Computed values

Within r2SCAN meta-GGA, Ru<sub>2</sub>AlCu in R-3m (remark: without LO-TO splitting) is found to have a top zone-centre optical mode of 375 cm⁻¹.
Within DFT (PBEsol), SrGaAlTe<sub>4</sub> in P4/nbm is found to have an atomic volume of 31.8 Å3/atom.
Within r2SCAN meta-GGA, CaLaNi2Si4 in Amm2 (+1% biaxial strain in the (100) plane) is found to have a wavenumber of the lowest-lying optical phonon at the Brillouin zone centre (negative if imaginary) of 107.8 cm⁻¹.
Within r2SCAN meta-GGA, MgAg2Zn in P4/mmm is found to have an electron-phonon resistivity at 300 K of 5.3 μΩ-cm.
Within r2SCAN+D3(BJ), Ag<sub>2</sub>NaAsSe<sub>4</sub> in I-4 (same cell size and shape as Ag<sub>2</sub>CuAsSe<sub>4</sub>) is found to have a calculated bandgap energy of 0.73 eV.
Within TM, Co<sub>2</sub>Si in Fm-3m is found to have an enthalpy of formation of -0.18 eV per atom. As measured, Co2Si (Pnma) has a formation enthalpy of -27.6 kcal/mol (298 K, listed as formation energy).
RbVCl3 in P63/mmc was studied in DFT-LDA (remark: not the ground state), where its magnetic moment per atom equals 0.45 μB/atom.
high-pressure clinoenstatite (MgSiO3) in C2/c (at 4 GPa) was studied in rigid-ion Morse (force field) (remark: without LO-TO splitting), where its top zone-centre optical mode equals 952 cm⁻¹. As measured, MgSiO3 (R-3) at ambient pressure has a highest zone-centre phonon of 802 cm⁻¹ (powder, 293 K, Raman spectroscopy).
Zr<sub>3</sub>Hf<sub>3</sub>Ge<sub>2</sub>Si in P-62m was studied in HSE06 hybrid DFT, where its calculated bandgap energy equals 0.00 eV.
Within SevenNet-0 (machine-learned potential), IrAsTe in Pmn2<sub>1</sub> ((100) plane strained biaxially by -2%) is found to have a wavenumber of the lowest-lying optical phonon at the Brillouin zone centre (negative if imaginary) of 46.24 cm⁻¹.
Within optPBE-vdW, AlGa3GeO8 in Cm (remark: doubtful: it includes the strain energy of another functional's geometry) is found to have an enthalpy of formation of -2.20 eV per atom.
Within HSEsol, SrZn2CdGa in I4mm is found to have a calculated bandgap energy of 0.00 eV.
ordered Sn<sub>0.2</sub>Si<sub>0.8</sub>C in Imm2 was studied in HSE06 hybrid DFT, where its enthalpy of formation equals -0.03 eV per atom.
Within r2SCAN meta-GGA, InGa in P-6m2 is found to have an electronic DOS in a window of about ±0.2 eV centered on the Fermi energy of 0.428 states/eV per atom, an average Fermi velocity of 14.15 10⁵ m/s, an unscreened plasma energy averaged over polarisation directions of 10.75 eV, a bare in-plane plasma frequency ω<sub>p</sub>,ab of 10.45 eV, a free-carrier plasma energy in the c direction of 11.33 eV and a bulk resistivity × MFP, directional mean of 6.700 10⁻¹⁶ Ω m².
Within DFT (PBEsol), ZrAlSe in P4/nmm is found to have a cell length a of 3.679 Å, a cell parameter along the c axis of 8.535 Å, a calculated density of 5.669 g/cc and an average nearest-neighbor distance of 2.698 Å.
Within vdW-DF-cx, SrCu<sub>3</sub>Ag<sub>2</sub> in P6/mmm is found to have an atomic volume of 17.9 Å3/atom.
BaSn2S3 in P-3m1 was studied in DFT (PBEsol), where its enthalpy of formation equals -0.97 eV per atom.
BaSr2TiSn2O9 in P3m1 was studied in DFT (PBEsol), where its Hill shear modulus equals 97.05 GPa, its E<sub>VRH</sub> equals 243.2 GPa, its highest Γ-point phonon frequency of the simulation cell equals 791.8 cm⁻¹, its VRH Poisson's ratio equals 0.253, its longitudinal wave velocity of the polycrystalline aggregate equals 6.828 km/s and its polycrystalline transverse sound velocity equals 3.928 km/s.
Within DFT (PBEsol), Ba<sub>4</sub>Y<sub>3</sub>LuO<sub>10</sub> in Cm ((010) plane strained biaxially by -3%) (remark: without LO-TO splitting) is found to have a top zone-centre optical mode of 720 cm⁻¹.
Within LDA+U, Sr<sub>4</sub>TiSnO<sub>8</sub> in C2/m is found to have an elastic Debye temperature θ<sub>D</sub> of 492.5 K.
CaO<sub>2</sub> in Cmcm was studied in DFT (PBEsol), where its wavenumber of the lowest-lying optical phonon at the Brillouin zone centre (negative if imaginary) equals 27.36 cm⁻¹.
Within DFT (PBEsol), Cu2ZnSiSe2Te2 in C2 is found to have a hole eff. mass (directional harmonic avg.) of 0.319 m₀.
W<sub>2</sub>PtIr in Amm2 was studied in DFT (PBEsol), where its enthalpy of formation equals -0.16 eV per atom.
ordered Hg<sub>0.5</sub>Zn<sub>0.5</sub>Se in Pmc2<sub>1</sub> was studied in DFT-LDA (remark: without LO-TO splitting), where its top zone-centre optical mode equals 228 cm⁻¹.